First-principles data

BaPbZr2O6 (space group Pmm2), +1.6% uniaxial strain along [001] by GW (G0W0@PBEsol) → calculated minimum direct energy gap 4.793 eV
TaNb3N4 (space group R-3m), P = 1.5 GPa by PBEsol → lattice parameter along the a axis 3.086 Å, unit-cell parameter c 30.43 Å, theoretical density 10.24 g/cm^3, mean NN distance 2.179 Å, minimum first-shell coordination distance d_min of Ta 2.165 Å, longest Ta–neighbour distance in the first coordination sphere 2.165 Å
Cd2V2O7 (space group C2/m) by PBE → lattice parameter along the a axis 7.154 Å, b 9.174 Å, unit-cell parameter c 5.053 Å, theoretical density 4.524 g/cm^3, mean NN distance 1.816 Å, conventional unit cell angle β 103.8 °; vs experiment: a = 7.088, b = 9.091, c = 4.963 Å (on the paper's own axes)
GaB5P6 (space group Cm), +1.5% biaxial strain in (001), no Poisson relaxation by PBE → mean NN distance 2.016 Å, minimum first-shell coordination distance d_min of P 1.945 Å, longest P–neighbour distance in the first coordination sphere 2.264 Å